DFT results

When indium vanadate (space group #63) is calculated with r2SCANh, the theoretical minimum vertical gap between the valence and conduction bands is 4.55 eV, the density is 4.73 g/cm3 and the signed distance to the hull of all other phases (positive above) is -46 meV atom⁻¹. Experiment gives InVO4 (phase not stated) a density of 4.61 g/cm³ (crystalline phase). We ran HSE06 on Zn<sub>2</sub>Sn<sub>3</sub>O<sub>8</sub> (space group #12) and found that its theoretical minimum vertical gap between the valence and conduction bands is 3.25 eV and its theoretical E<sub>g</sub>^SOC is 3.13 eV. When BaTiSi<sub>3</sub>O<sub>9</sub> (space group #188) is calculated with HSE06, the theoretical minimum vertical gap between the valence and conduction bands is 5.06 eV. When enargite-type copper selenophosphate is calculated with HSE06, the theoretical minimum vertical gap between the valence and conduction bands is 1.07 eV and the theoretical E<sub>g</sub>^SOC is 1.01 eV. In the lab, it shows a band gap of 1.35 eV (optical band gap) and a band gap of 1.4 eV (powder, 295 K, diffuse reflectance). We ran HSE06 on MnSbSe<sub>2</sub>Cl (space group #12) and found that its theoretical minimum vertical gap between the valence and conduction bands is 1.84 eV. We ran HSE06 on ZnGaAsS (space group #160) and found that its theoretical minimum vertical gap between the valence and conduction bands is 1.92 eV and its theoretical E<sub>g</sub>^SOC is 1.81 eV. We ran HSE06 on Ge<sub>3</sub>MoO<sub>6</sub> (space group #15) and found that its theoretical minimum vertical gap between the valence and conduction bands is 2.78 eV. When CaCd<sub>2</sub>Sb<sub>2</sub> (space group #164) is calculated with HSE06, the theoretical minimum vertical gap between the valence and conduction bands is 0.82 eV. We ran r2SCANh on monoclinic magnesium tungstate and found that its theoretical minimum vertical gap between the valence and conduction bands is 4.77 eV, its density is 6.95 g/cm3 and its signed distance to the hull of all other phases (positive above) is -101 meV atom⁻¹. Measurements on MgWO4 (P2/c) find an optical gap of 4.17 eV (at an unstated temperature, by ultraviolet–visible spectroscopy, on a sample made by solid-state reaction) and a density of 6.89 g/cm³. When ZrTi<sub>2</sub>N<sub>4</sub> (space group #62) is calculated with HSE06, the theoretical minimum vertical gap between the valence and conduction bands is 1.50 eV, the theoretical E<sub>g</sub>^SOC is 1.45 eV, the density is 5.41 g/cm3 and the signed distance to the hull of all other phases (positive above) is 87 meV atom⁻¹. When Cu2ZnSiTe4 (space group I-42m) is calculated with HSE06+D3, the theoretical minimum vertical gap between the valence and conduction bands is 1.30 eV, the density is 5.95 g/cm3 and the signed distance to the hull of all other phases (positive above) is -7 meV atom⁻¹. In experiments on it, the band gap is 1.47 eV (stannite, 300 K, direct) and the density is 5.77 g/cm³ (stannite, 300 K, X-ray). We ran HSE06 on Ca3Al3N5 (space group P-1) and found that its theoretical minimum vertical gap between the valence and conduction bands is 4.00 eV. We ran HSE06 on YTiNbO<sub>6</sub> (space group #14) and found that its theoretical minimum vertical gap between the valence and conduction bands is 4.95 eV and its theoretical E<sub>g</sub>^SOC is 4.95 eV. We ran HSE06 on NaAgGa<sub>2</sub>O<sub>4</sub> (space group #7) and found that its theoretical minimum vertical gap between the valence and conduction bands is 2.96 eV, its density is 5.13 g/cm3 and its signed distance to the hull of all other phases (positive above) is 19 meV atom⁻¹. When calcium orthovanadate (space group #12) is calculated with HSE06, the theoretical minimum vertical gap between the valence and conduction bands is 5.30 eV. Measurements on Ca3V2O8 (R3c) find a band gap of 3.55 eV (powder, UV-vis diffuse reflectance). When sodium metaborate (space group #167) is calculated with HSE06, the theoretical minimum vertical gap between the valence and conduction bands is 6.04 eV.